Computed values

Calculations on Na3As-type lithium phosphide with revPBE+D3(BJ) yield a lowest Γ-point phonon frequency excluding acoustic modes (imaginary reported as negative) of 137.7 cm^-1.

With AM05, we obtain for rock-salt YAs (space group Fm-3m) a bulk modulus B0 of 84 GPa.

With GFN1-xTB (tight binding), we obtain for zinc-blende aluminum arsenide (space group No. 216) (ε_biax = -2% in the (001) plane) a mean atomic volume of 21.3 Å³/atom. Experiment gives unstrained AlAs (F-43m) a volume of 22.67 Å³/atom (diffraction).

Calculations on ordered W₀.₅Mo₀.₅SSe (space group No. 156) (ε_biax = -3% in the (0001) plane) with PET-MAD-S 1.6+D3(BJ) (machine-learned potential) yield a mean atomic volume of 18.3 Å³/atom.

With DFT-PBEsol, we obtain for ordered Sn₀.₅Si₀.₅O₂ (space group No. 30) an effective mass of electrons of 0.27 m₀.

With DFT (LDA), we obtain for FeNiB₂ (space group No. 119) (ε_biax = +3.6% in the (100) plane) a net magnetic moment μ of 0.26 Bohr magnetons per atom.

With DFT (LDA), we obtain for titanium(IV) sulfide (space group No. 186) an electronic DOS in a window of about ±0.2 eV centered on the Fermi energy of 0.232 states/eV per atom.

With DFT-PBEsol, we obtain for Cu4Ga2O7 (space group P63/mmc) an electronic DOS in a window of about ±0.4 eV centered on the Fermi energy of 0.703 states/eV per atom, a spin polarisation near the Fermi level of -28.82 % and a highest spin moment of any atom of 0.442 μ_B.

With DFT-PBE, we obtain for ordered Zr₀.₂₅Hf₀.₇₅O₂ (space group No. 10) a lowest Γ-point phonon frequency excluding acoustic modes (imaginary reported as negative) of 75.63 cm^-1.

With DFT-PBE, we obtain for ordered ZnGe₀.₅Si₀.₅N₂ (space group No. 4) a shortest Ge–neighbor distance in the first coordination shell of 1.859 angstrom and a distance from germanium to the furthest atom in its first coordination sphere of 1.882 angstrom.

Calculations on CaH2O2 (space group P-3m1) (-1.5% biaxial strain in the (0001) plane) with rSCAN yield a calculated direct band gap of 5.036 eV.

With DFT-r2SCAN, we obtain for a sheet of cupric chloride (uniaxial strain εyy = +3%, y in-plane and ⊥ shortest lattice vector) (remark: doubtful) a CBM depth below vacuum of 6.28 eV.